Computed values

When boron nitride [No. 42] is calculated with r2SCAN+rVV10, the volume is 8.9 Å³/atom. In the lab, BN (F-43m) shows a volume of 5.91 Å³/atom (diffraction).
When Ag9In2Sb [P2/m] is calculated with PBEsol, the density is 10.14 g/cm³, the mean distance to the nearest neighbour is 2.916 Å, the lattice constant a is 5.899 Å, the lattice constant b is 4.144 Å, the lattice constant c is 9.315 Å and the β of the conventional cell is 108.1 °.
When orthorhombic dinickel silicide is calculated with SevenNet-l3i5 (machine-learned potential), the volume is 11.0 Å³/atom. In experiments on it, the volume is 10.92 Å³/atom (diffraction).
We ran PW91 on GaInAsN [R3m] and found that its lowest optical phonon at the zone centre (negative if imaginary) is 49.35 cm⁻¹.
When B2AlP2Sb [P3m1] (on the lattice of B2AlP2As) is calculated with PBE, the calculated band gap is 0.26 eV.
We ran PW91 on yttrium trialuminide [No. 225] and found that its calculated band gap is 0.00 eV.
We ran PBE on Hf3TiO8 [No. 38] (remark: doubtful) and found that its mean distance to the nearest neighbour is 2.014 Å and its mean distance from the Ti site to its 4 nearest neighbours is 1.970 Å.
We ran revPBE on CaGa2P2 [P63/mmc] and found that its volume is 22.2 Å³/atom.
When Mo2S3Se [P3m1] is calculated with HSE06@PBE, the calculated band gap is 1.27 eV. When Mo2S3Se (alloy, P63/mmc) is measured, the optical gap is 1.79 eV (1 layer, photoluminescence).
We ran PBE on RbTlBi2O4 [No. 5] (uniaxially strained by -1% along [100]) and found that its volume is 23.6 Å³/atom.
We ran PBE+D3(BJ) on Ag4GeCS6 [No. 8] and found that its calculated smallest direct gap is 0.640 eV.
When ReC2 [No. 194] (constrained to the ReB2 lattice) is calculated with r2SCAN, the density of states within about 0.2 eV of the Fermi level is 0.542 states/eV per atom.
We ran r2SCAN on silver thiophosphate [No. 31] and found that its energy of formation is -0.29 eV/atom.
We ran r2SCAN+D3(BJ) on scandium tantalate [No. 115] and found that its energy of formation is -3.38 eV/atom.
We ran PBEsol on AlIn2GaO6 [No. 146] and found that its density is 6.439 g/cm³, its mean distance to the nearest neighbour is 1.977 Å, its lattice constant a is 5.236 Å, its lattice constant c is 13.76 Å and its mean distance from the Al site to its 6 nearest neighbours is 1.949 Å.
We ran PET-OMAD-S+D3(BJ) (machine-learned potential) on ZrSnS4 [No. 10] (uniaxial [001] strain of +2%, laterally clamped) and found that its energy relative to the unstrained cell is 2.898 meV/atom and its uniaxial stress, positive in tension is 2.197 GPa.
When rock-salt GaN [Fm-3m] is calculated with PBEsol, the volume is 9.6 Å³/atom. Experiment gives GaN (P63mc) a volume of 11.52 Å³/atom (diffraction).
When MgZn5Se6 [No. 156] is calculated with LDA, the mean electron mass is 0.11 m_e.
We ran PBE on RbYCr2O6 [No. 123] (uniaxial [100] strain of -3.6%, laterally clamped) and found that its net moment is 0.40 μB/atom.
We ran PBE on MgCd2O3 [P-3m1] (+1% biaxial strain in the (0001) plane) and found that its lattice constant a is 3.275 Å, its lattice constant c is 8.049 Å, its density is 6.601 g/cm³, its mean distance to the nearest neighbour is 2.286 Å, its shortest distance from Cd to its first shell of neighbours is 2.367 Å and its longest distance from Cd to its first shell of neighbours is 2.393 Å.
When monoclinic ZrO2 [P21/c] (+1.6% biaxial strain in the (010) plane) is calculated with PBE0@PBE, the calculated smallest direct gap is 6.465 eV. Experimentally, unstrained ZrO2 (monoclinic, P21/c) has a smallest direct gap of 5.3 eV (electron energy loss spectroscopy).
We ran SevenNet-l3i5 (machine-learned potential) on KLaZr2O6 [No. 25] and found that its bulk modulus is 132 GPa.
When Ba2TiHfO6 [No. 225] (at 8 GPa) is calculated with PBEsol, the lattice constant a is 8.032 Å, the density is 7.653 g/cm³, the mean distance to the nearest neighbour is 2.142 Å and the mean distance from the Hf site to its 6 nearest neighbours is 2.062 Å.
When RbLiTa2O6 [R3m] is calculated with PBEsol, the hole mass (harmonic mean over directions) is 1.546 m_e.
We ran PBE+U on Cs2K4Mn2O7 [No. 7] and found that its volume is 21.2 Å³/atom.
We ran PBEsol on InGaP2 [No. 156] and found that its volume is 22.7 Å³/atom.
We ran PBE on RhNiAl2 [No. 123] (uniaxially strained by +2.4% along [001]) and found that its mean transverse strain is -0.901 %.
We ran LDA on silver indium telluride [No. 160] and found that its density of states within about 0.2 eV of the Fermi level is 0.513 states/eV per atom and its mean Fermi velocity is 5.916 10⁵ m/s.
We ran PBEsol on a 2D sheet of VCrI6 and found that its work function is 5.23 eV.
When V2SeTe3 [No. 156] is calculated with PBE+D3(BJ), the energy of formation is -0.38 eV/atom.
When In2AuSb3 [No. 164] is calculated with PBEsol, the density of states within about 0.2 eV of the Fermi level is 0.540 states/eV per atom.
We ran LDA on Pd3Ni5Si8 [Cm] (+3% uniaxial strain along [001], other dimensions held) and found that its density of states within about 0.4 eV of the Fermi level is 0.290 states/eV per atom, its energy relative to the unstrained cell is 10.65 meV/atom and its uniaxial stress, positive in tension is 8.654 GPa.